formula; symmetry; observed; method; volume [A^3/atom]
As4K4Ra2Sn; Cmc2_1, no. 36; -; r²SCAN+rVV10; 36
AsCd3I3; Pm, no. 6; -; DFT (r2SCAN); 38
zinc disulfate; P-1, no. 2; -; DFT (r2SCAN); 13
Ba2O6PbTi; P4mm, no. 99; -; r²SCANh; 14
AlGaLi2Se4; I-4, no. 82; -; hybrid DFT (HSE06); 23
GeIrTi6; Pm-3, no. 200; -; DFT (r2SCAN); 16
Zn3PI3; C2221; -; DFT (PBE); 31
NdO3Y; Cmc2_1, no. 36; -; DFT (r2SCAN); 15
Cl6Cs2LiMo; R-3, no. 148; -; r²SCAN+U+rVV10; 27
BeN2Sr2; R-3m, no. 166; -; DFT (r2SCAN); 20
Ba3LaO9Ru2; P6_3/mmc, no. 194; -; DFT (r2SCAN); 16
BaN2Zn2; I4_1/amd, no. 141; -; DFT (r2SCAN); 18
KNi2S3; R-3m; -; DFT (r2SCAN); 20
Tl2PbCdTe4; I-42m; -; HSEsol; 32
InIr2PS3; Ima2, no. 46; -; DFT (r2SCAN); 19
Fe2SnV; I4/mmm, no. 139; Fe2SnV (Fm-3m): volume = 13.23 Å³/atom (diffraction); DFT (PBE); 14
AgS2Y; P2_12_12_1, no. 19; -; DFT (r2SCAN); 22
AlPtSr; Pnma, no. 62; -; DFT (r2SCAN); 23
CdTa2O6; P-31m; -; DFT (r2SCAN); 13
Al2CsCuS4; Pma2, no. 28; -; hybrid DFT (HSE06); 27
S-Al2CuMg; -; volume = 16.55 Å³/atom (diffraction); DFT (PBE); 17
potassium cyanide; I4mm, no. 107; -; DFT (r2SCAN); 22
AgCdTe3Y; R3m, no. 160; -; r²SCAN+rVV10; 32
VMnP8; C2; -; r²SCAN+rVV10; 15
vanadium oxydichloride; Imm2, no. 44; -; r²SCAN+rVV10; 19
V2O5; I213; V2O5 (Pmmn): volume = 12.65 Å³/atom (diffraction); r²SCAN+U; 29
LuN2Np; R-3m, no. 166; -; DFT (r2SCAN); 14
MgPbRh; Pnma, no. 62; -; DFT (r2SCAN); 19
FeN4ReSr; P-42c, no. 112; -; DFT (r2SCAN); 15
matlockite-type strontium fluorochloride; P4/nmm, no. 129; volume = 19.74 Å³/atom (diffraction); PBE0; 20
Cl9Cu; R-3, no. 148; -; DFT (PBE); 36
VRu2Pd; P63/mmc; -; DFT (r2SCAN); 14